{"formula": "hexagonal tantalum niobium beryllium boride TaNb3Be4B4", "sg": "P-6m2, No. 187", "xc": "r2SCAN", "total magnetic moment per atom [μB per atom]": 0.0}
{"formula": "trigonal sodium iron molybdenum oxide NaFeMoO5", "sg": "P3m1, No. 156", "xc": "r2SCAN+U", "density [g/cm³]": 3.86, "decomposition energy ΔEd (compound minus competing phases) [meV atom⁻¹]": 70}
{"formula": "orthorhombic copper cadmium oxide Cu2Cd2O5", "sg": "Pna21, No. 33", "xc": "r2SCAN", "mean atomic volume [Å^3/atom]": 12}
{"formula": "Ti2CN", "sg": "R-3m", "observed": "Ti2CN (alloy, Fm-3m): Young's modulus = 430 GPa (sound velocity)", "xc": "r2SCAN", "G [GPa]": 208, "modulus of elasticity in tension [GPa]": 501}
{"formula": "rhombohedral cobalt palladium sulfide Co2PdS4", "sg": "R3m, No. 160", "xc": "PBEsol", "G [GPa]": 42, "modulus of elasticity in tension [GPa]": 115}
{"formula": "CdI2-type ZrTe2", "xc": "r2SCAN+rVV10", "G [GPa]": 20, "modulus of elasticity in tension [GPa]": 49}
{"formula": "trigonal Fe-Co-Ir-Pt compound Fe6CoIrPt", "sg": "P-3m1, No. 164", "case": "(01-16)-oriented surface", "xc": "r2SCAN", "workfunction [eV]": 4.9}
{"formula": "tetragonal manganese iron selenide MnFeSe2", "sg": "I-42d, No. 122", "xc": "HSE06", "mean atomic volume [Å^3/atom]": 25}
{"formula": "monoclinic iron indium hafnium oxide FeInHf2O6", "sg": "P21/c, No. 14", "xc": "r2SCAN+U", "mean atomic volume [Å^3/atom]": 14}
{"formula": "AgInZrTe4", "sg": "P1", "xc": "r2SCAN+rVV10", "formation energy from the elements [eV per atom]": -0.6}
{"formula": "hexagonal CaScCCl", "sg": "P63mc, No. 186", "xc": "HSE06", "theoretical energy band gap [eV]": 2.3}
{"formula": "ScAlNb2Te6", "sg": "Pmn21", "xc": "r2SCAN+rVV10", "density [g/cm³]": 6.23, "atomization energy per atom [eV per atom]": 4.40, "DOS at the Fermi level [per eV per atom]": 0.261}
{"formula": "tetragonal Fe-Co-Al compound FeCoAl4", "sg": "P4/mmm, No. 123", "case": "nonmagnetic calculation", "xc": "r2SCAN", "formation energy from the elements [eV per atom]": -0.3}
{"formula": "rhombohedral cadmium nickel oxide CdNiO2", "sg": "R-3m, No. 166", "case": "(10-14)-oriented surface", "xc": "r2SCAN+U", "VBM depth below vacuum [eV]": 4.9}
{"formula": "Sr2CoPdO4", "sg": "P4/mmm", "xc": "r2SCAN+U", "formation energy from the elements [eV per atom]": -2.0}
{"formula": "cubic Ti-Mn-In compound Ti2MnIn", "sg": "Fm-3m, No. 225", "case": "(110)-oriented surface", "xc": "r2SCAN", "workfunction [eV]": 4.5}